Simulation summary

When monoclinic Ca1 Mn1 Te2 (space group C2/m, #12) (-0.75% uniaxial strain along [010]) is calculated with PBE, the max. atomic spin moment m_s is 4.255 Bohr magnetons, the strain energy per atom is 0.316 meV atom⁻¹ and the uniaxial stress (tension positive) is -0.447 GPa.

When orthorhombic Ba1 Cr2 O9 Ta2 (space group Cmc2₁, #36) is calculated with PBE+U, the max. atomic spin moment m_s is 2.990 Bohr magnetons.

When cubic LaFeO₃ (at 6 GPa) is calculated with HSE06 (remark: doubtful), the max. atomic spin moment m_s is 4.251 Bohr magnetons. As measured, LaFeO3 (Pnma) at ambient pressure has an ordered moment of 4 μB (for Fe, 290 K, neutron powder diffraction).

When YFe4Ni3O12 (space group Im-3) is calculated with r²SCAN, the max. atomic spin moment m_s is 3.920 Bohr magnetons.

We ran PBEsol on Ag2CoSn (space group Fm-3m) and found that its max. atomic spin moment m_s is 1.574 Bohr magnetons.

When La4VAl15 (space group R-3m) is calculated with PBE, the max. atomic spin moment m_s is 1.630 Bohr magnetons.

We ran PBE+U on orthorhombic F2 Fe1 Nb1 O3 (space group Cmcm, #63) and found that its max. atomic spin moment m_s is 4.360 Bohr magnetons.

We ran r²SCAN on CuZn2As2O8 (space group P-1) (+2.25% biaxial strain in the (010) plane) and found that its max. atomic spin moment m_s is 0.666 Bohr magnetons.

We ran PBE on Zr₆Ni₁₆Si₇ G-phase and found that its max. atomic spin moment m_s is 0.000 Bohr magnetons.

When cubic Cr1 F4 In1 (space group P4̄3m, #215) (on the lattice of InTiF4) is calculated with PBEsol (remark: doubtful), the max. atomic spin moment m_s is 2.271 Bohr magnetons.

We ran PBE on tetragonal In8 Mn4 Zr1 (space group I4/mmm, #139) and found that its max. atomic spin moment m_s is 3.110 Bohr magnetons.

When orthorhombic Ba1 F10 Mn1 Sr2 (space group Cmcm, #63) is calculated with PBE+U, the max. atomic spin moment m_s is 3.260 Bohr magnetons.

We ran r2SCAN+rVV10 on MnS (space group I-4m2) and found that its max. atomic spin moment m_s is 4.244 Bohr magnetons. Measurements on MnS (α, Fm-3m) find an ordered moment of 5 μB (for Mn, 4.2 K).

We ran PBE on Sr2CoWS6 (space group Fm-3m) (at 2 GPa) and found that its max. atomic spin moment m_s is 1.046 Bohr magnetons.

When rhombohedral BiFeO₃ (+2.4% biaxial strain in the (0001) plane) is calculated with PBEsol, the max. atomic spin moment m_s is 3.641 Bohr magnetons and the mean in-plane stress σ_∥ (positive = tensile) is 6.956 GPa. When unstrained BiFeO3 (rhombohedrally distorted perovskite, R3c) is measured, the ordered moment is 4.11 μB (single crystal, for Fe).

We ran r²SCAN on FeVO4 (space group Cmcm) (+2.25% shear strain between [001] and [010]) (remark: not the ground state) and found that its max. atomic spin moment m_s is 4.128 Bohr magnetons, its strain energy per atom is 1.291 meV atom⁻¹ and its stress in shear is 1.558 GPa. In experiments on unstrained FeVO4 (P-1), the ordered moment is 4.51 μB (for Fe, the largest of three sites, along the ellipse's major axis, at 2 K, by neutron diffraction).